Computed values

At the MACE-MPA-0 (machine-learned potential) level, HfSi4C3Ge2 [P3m1, no. 156] shows an E_form of 0.0 eV per atom.

At the r2SCAN level, KLiTa2O6 [R32, no. 155] shows a lowest optical phonon frequency at Γ (imaginary shown as negative) of -164.1 cm⁻¹.

At the PBE+D3(BJ) level, Ge9Sn2Si [Cm, no. 8] (-0.75% uniaxial strain along [001]) shows an average DOS within approximately ±0.4 eV of the Fermi level of 0.046 states/eV per atom.

According to r2SCAN, rutile iron difluoride (+1% uniaxial strain along [001]) has a volume per atom of 12 Å³ per atom. Experiment gives unstrained FeF2 (P42/mnm) a volume of 12.17 Å³/atom (diffraction).

According to PBEsol, Mn3PtNi2Sb3 [P3m1, no. 156] has an average DOS within approximately ±0.2 eV of the Fermi level of 0.248 states/eV per atom, an electron spin polarization in an energy window around E_F of 91.96 % and a maximum site-projected spin moment of 3.603 μ_B.

At the r2SCAN level, ScSi2NbO8 [I-4m2, no. 119] (-2.4% biaxial strain in the (110) plane) shows a directionally averaged hole effective mass (harmonic mean) of 2.361 m_0, an E_strain of 14.49 meV atom⁻¹ and a mean biaxial stress (tension positive) of -9.129 GPa.

According to r2SCAN+rVV10, BaAl2HfO6 [P4/mmm, no. 123] has a calculated smallest direct gap of 2.966 eV.

At the r2SCAN level, In2AlGaP3As [Cm] shows a volume per atom of 23 Å³ per atom.

According to r2SCAN, a sheet of PbSnO2 (-1.5% uniaxial strain along a shortest lattice vector) (remark: doubtful) has an E_vac − E_VBM of 6.0 eV.

According to PET-OMat-S (machine-learned potential), HfWO5 [Pmm2, no. 25] has a volume per atom of 14 Å³ per atom.

At the GLLB-SC level, In3AlN4 [C2/m, no. 12] shows an electron band mass of 0.14 m_0.

At the PBEsol level, Sb3AsS3 [R3m] shows an electron band mass of 1.64 m_0.

At the r2SCAN level, half-Heusler TiPtGe [F-43m, no. 216] (+1% biaxial strain in the (111) plane, other dimensions held) shows an E_strain of 4.199 meV atom⁻¹ and a mean biaxial stress (tension positive) of 3.748 GPa.

At the PBE level, Au2InSnSb2 [R3m, no. 160] (+0.75% uniaxial strain along [0001]) shows a volume per atom of 26 Å³ per atom.

At the LDA level, CaCdF4 [P4/mmm, no. 123] (+1.6% biaxial strain in the (100) plane, other dimensions held) shows a directionally averaged hole effective mass (harmonic mean) of 1.947 m_0, an E_strain of 4.911 meV atom⁻¹ and a mean biaxial stress (tension positive) of 3.643 GPa.

At the HSE03 level, Pb3S2Se [C2/m, no. 12] shows a calculated smallest direct gap of 0.795 eV.